Calculated properties

formula & symmetry & observed & method & incompressibility [GPa] \\
\hline
CsRbI$_{2}$ & P$\bar{3}$m1 & - & MACE-MPA-0 (machine-learned potential) & 8 \\
Mg3MnO4 & C2/m & - & PET-OMat-S (machine-learned potential) & 144 \\
Hf$_{2}$Ge$_{2}$SeS & P4mm & - & PET-OMAD-S (machine-learned potential) & 122 \\
InGa$_{3}$P$_{3}$As & P3m1 & - & r2SCAN & 79 \\
LaPt2Si & R-3m & - & PET-OMat-S (machine-learned potential) & 118 \\
Sn$_{3}$S$_{2}$Se & P$\bar{3}$m1 & - & r2SCAN & 56 \\
W$_{4}$S$_{5}$Te$_{3}$ & Pm & - & SevenNet-0+D3(BJ) (machine-learned potential) & 49 \\
Cu2NiPbS4 & I-4 & - & SevenNet-0 (machine-learned potential) & 61 \\
rock salt titanium(III) nitride & Fm$\bar{3}$m & bulk modulus = 282 GPa (powder, radial X-ray diffraction in a diamond-anvil cell at 54.7 degrees) & RPBE & 265 \\
Ga$_{4}$As$_{3}$P & P$\bar{4}$3m & - & PBE & 66 \\
gamma-Si3N4 & Fd-3m & bulk modulus = 290 GPa (γ, spinel, equation of state) & PBE & 293 \\
MoSn$_{3}$S$_{8}$ & R$\bar{3}$m & - & PET-OMat-S (machine-learned potential) & 33 \\